Sc2YAl2N5 [R3m] | GGA-PBEsol (remark: without LO-TO splitting) | highest phonon wavenumber at q = 0 (without LO–TO splitting) 698 cm⁻¹
CdI2-type SiS2 [P-3m1], +1% uniaxial strain along [11-20] | vdW-DF3-opt2 | volume 18.3 A^3/atom [experimental value: unstrained SiS2 (I-42d): volume = 21.34 Å³/atom (diffraction)]
SiGe4C [P3m1] | PET-MAD-S 1.6 (machine-learned potential) | shear modulus (VRH average) 52.06 GPa | VRH-averaged elastic modulus E 130.2 GPa | elastic constant C11 152.7 GPa | elastic constant C12 48.25 GPa | elastic constant C13 46.78 GPa | elastic constant C33 196.4 GPa
BaSr3AsBiO [I4mm] | HSE06 hybrid DFT | theoretical bandgap energy 1.42 eV
TiNbMo2 [Pm] | r2SCAN meta-GGA | volume 16.3 A^3/atom
Ti3Ni2Ag3 [P-62m] | MACE-MPA-0 (machine-learned potential) | lowest Γ-point phonon frequency excluding acoustic modes (imaginary reported as negative) 72.33 cm⁻¹
SrAg2Zn2 [I4/mmm] | r2SCAN meta-GGA | volume 21.6 A^3/atom
Cs2SeI4 [I4/mmm], +2.4% biaxial strain in the (001) plane | GGA-PBEsol | volume 50.8 A^3/atom
MgCd3O4 [P-43m], +1.5% uniaxial strain along [110], other dimensions held | MACE-MPA-0+D3(BJ) (machine-learned potential) | lowest Γ-point phonon frequency excluding acoustic modes (imaginary reported as negative) 75.27 cm⁻¹
ScN [P-6m2] | AM05+SOC | theoretical bandgap energy 0.00 eV [experimental value: ScN (Fm-3m): band gap = 0.9 eV]
CdWS4 [I41/a] | mBEEF | theoretical smallest direct gap 1.370 eV
TiVMo2O6 [R3], +1.2% biaxial strain in the (0001) plane | r2SCAN meta-GGA (remark: doubtful) | near-Fermi-level density of states (DOS, window half-width ≈ 0.2 eV) 0.180 states/eV per atom | spin polarization near the Fermi level -89.58 % | largest local spin magnetic moment μ_spin 1.744 μ_B | ΔE vs. the undeformed cell 1.497 meV/atom | mean biaxial stress (tension positive) 2.121 GPa